Simulation summary

## Ti2IrCo (#166)
HSE results
calculated bandgap energy: 0.00 eV

## tetragonal CHN (#107), under an applied pressure of 2 GPa
PBEsol+D3 results
calculated bandgap energy: 6.55 eV

## Sc2Ti2O7 (Fd-3m)
WC results
calculated bandgap energy: 2.42 eV

## Ni3Sn4 (#12), [100] axis strained by -3.6%, remaining dimensions unchanged
HSEsol results
calculated bandgap energy: 0.00 eV
observed: unstrained Ni3Sn4 (C2/m): band gap 0 eV (metallic, no gap)

## Zn4S2SeTe (#156), +1% uniaxial deformation along [0001]
HSE06@PBE results
calculated bandgap energy: 1.03 eV

## C38-type MnAlGe, [100] axis strained by +1%, remaining dimensions unchanged
LDA results
calculated bandgap energy: 0.00 eV
observed: unstrained MnAlGe (P4/nmm): band gap 0 eV (metallic, no gap)

## PbZrO3 (Amm2)
HSE results
calculated bandgap energy: 3.68 eV

## Pd20AgAu3 (#139), [110] axis strained by +2.4%, remaining dimensions unchanged
HSE results
calculated bandgap energy: 0.00 eV

## M'-LuTaO4 (#13), -1% (100) biaxial strain
HSEsol results
calculated bandgap energy: 5.54 eV

## CeIrAl4Ga2 (#123)
HSE12s results
calculated bandgap energy: 0.00 eV

## CsPdO6Br (#149), +0.75% (11-20) biaxial strain
DD-r2SCANH results
calculated bandgap energy: 3.86 eV

## Li2MgSnS4 (#7)
HSE06@PBE results
calculated bandgap energy: 3.61 eV